Q: What does PBE0 give for gallium monosulfide [P-6m2, hexagonal] ((0001) in-plane biaxial strain of +3%, no out-of-plane cell relaxation)?
A: The calculated band gap is 2.51 eV.
In experiments on unstrained GaS (beta polytype, hexagonal, P63/mmc), the band gap is 2.53 eV (300 K, photomodulated reflectance).

Q: What does HSE06@PBE give for InAlB2N4 [Pm] (+3% biaxial strain in the (010) plane)?
A: The calculated band gap is 1.43 eV.

Task: estimate the HSE06@PBE result for β-gallium sesquioxide [C2/m, monoclinic] (biaxially strained by +2% in the (100) plane).
Answer: calculated band gap 3.86 eV
When unstrained Ga2O3 (β, C2/m) is measured, the band gap is 4.8 eV (298 K).

Q: What does LDA give for ZrVCSn [P3m1]?
A: The calculated band gap is 0.00 eV.

Task: estimate the PBE+D3 result for Sn$_{2}$CGe [P-4m2, tetragonal].
Answer: calculated band gap 0.00 eV

Q: What does WC give for hexagonal FeGe [P6/mmm]?
A: The calculated band gap is 0.00 eV.
In the lab, it shows a band gap of 0 eV (hexagonal kagome (CoSn type), metallic, no gap).

Task: estimate the HSEsol result for Ge$_{2}$SiC [P-6m2, hexagonal] (under an applied pressure of 0.5 GPa).
Answer: calculated band gap 0.00 eV

Q: What does PBE+D3(BJ) give for NaGaTe2 [I4/mcm] (at 1 GPa)?
A: The calculated band gap is 0.00 eV.

Q: What does LDA give for BiSb$_{3}$Se$_{2}$Te$_{4}$ [R3m, rhombohedral]?
A: The calculated band gap is 0.00 eV.

Q: What does HSE06 give for MnFeV2O7 [C2]?
A: The calculated band gap is 1.00 eV.

Q: What does HSE06 give for rhombohedral barium metatitanate [R3m, rhombohedral] ((0001) in-plane biaxial strain of +2%, no out-of-plane cell relaxation)?
A: The calculated band gap is 4.00 eV.
Experimentally, unstrained BaTiO3 (P4mm) has a band gap of 3.25 eV.

Q: What does PW91 give for Sn$_{4}$CSi$_{3}$ [Pmm2, orthorhombic]?
A: The calculated band gap is 0.00 eV.